DFT-PBEsol predicts that cadmium tin chloride (CdSn2Cl6) (space group P-31m) has a hole mass (harmonic mean over directions) of 0.684 m_e, a shear modulus (Hill average) of 9.14 GPa, a Young's modulus (Hill average) of 25.41 GPa, an elastic constant C11 of 48.45 GPa, an elastic constant C12 of 36.42 GPa and an elastic constant C13 of 33.67 GPa. PBE+D3(BJ) predicts that a neutral In-on-P antisite (In_P) (site 1 of 5) in ordered In0.8Ga0.2P (space group Cm) (30-atom cell, chemical potentials of the pure elements) (remark: doubtful: it includes the strain energy of another functional's geometry) has a formation energy of 2.88 eV. DFT (LDA) gives scandium aluminum oxide (ScAlO3) (space group R32) a volume of 9.8 Å³/atom. Experiment gives ScAlO3 (Pnma) a volume of 9.30 Å³/atom (293 K, diffraction). rev-vdW-DF2 predicts that a 2D sheet of NbSeTe (space group P63mc) (4-layer-thick film) has a mean distance to the nearest neighbour of 2.673 Å, a height between the outermost atoms of 23.70 Å and a mean spacing of the layers of 6.727 Å. DFT-PBE predicts that Cd substituting for In (next to 3 As and 1 Sb) in In2Ga2As3Sb (space group Pm) (1 in 8) has a lattice constant a of 7.053 Å, a lattice constant b of 4.215 Å, a lattice constant c of 7.543 Å, a mean distance from the doped site to its 4 nearest neighbours of 2.699 Å and a change in volume per atom of -0.473 %. DFT (LDA) gives the (11-20) surface of Ge3SSeTe (space group P3m1) (9.9 Å film) a computed band gap of 0.54 eV. DFT (r2SCAN) gives a neutral Ag vacancy (V_Ag) in silver copper aluminum oxide (AgCuAl2O4) (space group P-6m2) (periodic cell with 32 atoms) (remark: doubtful) a net spin moment of the cell of 0.077 μB and a largest spin moment on one atom of 0.084 μB. DFT-PBEsol predicts that the intermetallic Fe3Co (010) surface (space group Cmmm) (5.9 Å slab) has a surface energy of 2.73 J/m2. hybrid DFT (HSE06) gives a 2D sheet of Si3H (fluorine replacing the outermost hydrogen) an ionization potential of 7.15 eV. RPBE predicts that the HfTi2CN2 (010) surface (space group Imm2) (4.3 Å slab) (remark: doubtful: it includes the strain energy of another functional's geometry) has a surface energy of 1.34 J/m2. hybrid DFT (HSE06) predicts that the beta-Si3N4 (0001) surface (space group P63/m) (4.4 Å slab) has an electron affinity of 4.24 eV. Measurements on Si3N4 (amorphous) find an electron affinity of 2.1 eV. DFT-PBEsol gives the (010) facet of sanmartinite (WZnO4) (5.8 Å slab) (remark: doubtful: it includes the strain energy of another functional's geometry) a surface energy of 0.39 J/m2. SevenNet-0 (machine-learned potential) predicts that a neutral Nb vacancy in TaNbC2 (space group P4/mmm) (32-atom cell, from the pure elements) has a formation energy of 3.37 eV. HSE06@PBE predicts that the body-centered tetragonal ZnO (100) surface (11.0 Å slab) has an ionization potential of 7.13 eV. Measurements on ZnO (P63mc) find an ionisation energy of 7.7 eV (hole-blocking layer, quoted as HOMO level). DFT-PBEsol gives the (100) facet of rubidium cadmium chloride (Rb2CdCl4) (space group I4/mmm) (7.8 Å slab) a mean distance to the nearest neighbour of 2.745 Å, a distance between the film's outermost nuclei of 5.593 Å and a shortest distance between two atoms of 2.517 Å. SevenNet-l3i5 (machine-learned potential) predicts that a S atom occupying a C lattice site (S_C) (site 1 of 3) in titanium niobium aluminum carbide (Ti4NbAl2C3) (space group R3m) (on 1 of 12 sublattice sites) has a substitution energy of 0.12 eV. PW91 gives the (110) facet of yttrium indium nitride (YInN2) (space group P4/mmm) (9.6 Å slab) (remark: doubtful: it includes the strain energy of another functional's geometry) a surface energy of 0.79 J/m2. DFT (r2SCAN) predicts that a neutral Ga self-interstitial (Ga_i) in indium gallium aluminum selenide (InGaAl2Se6) (space group P1) (30-atom cell, chemical potentials of the pure elements) (remark: doubtful: it includes the strain energy of another functional's geometry) has a formation energy of 1.59 eV. PBE+D3(BJ) predicts that the ordered Ge0.5Si0.5O2 (100) surface (space group Pmn21) (4.1 Å slab) has an ionization potential of 7.08 eV. MACE-MPA-0 (machine-learned potential) gives a neutral K self-interstitial (K_i) in MnK2PI (space group Ima2) (30-atom cell, chemical potentials of the pure elements) (remark: not the ground state) a formation energy of 0.23 eV. DFT-PBE predicts that a P atom occupying a Sn lattice site (P_Sn) in ordered Sn0.125Ge0.625Si0.25 (space group P3m1) (on 1 of 4 sublattice sites) has a lattice constant a of 4.063 Å, a lattice constant c of 13.38 Å, a mean distance from the doped site to its 4 nearest neighbours of 2.452 Å and a change in volume per atom of -1.730 %. DFT-PBE predicts that a Na atom occupying a Mg lattice site (Na_Mg) (next to 12 Mg) in intermetallic Mg7V (space group Fm-3m) (dopant: Na, 14.3%) (remark: not the ground state) has a density of states within about 0.4 eV of the Fermi level of 0.608 states/eV per atom, a spin polarisation near the Fermi level of -2.43 %, a net spin moment of the cell of 2.791 μB and a largest spin moment on one atom of 2.538 μB. HSE06@PBE gives the (010) surface of GaAlSb2 (space group Pmc21) (7.5 Å film) an ionization potential of 5.00 eV. DFT-PBE gives a slab cut parallel to the (110) plane of intermetallic RhPd (film thickness ~8 Å, {100}-oriented with respect to the parent cubic axes) a density of states within about 0.2 eV of the Fermi level of 1.770 states/eV per atom.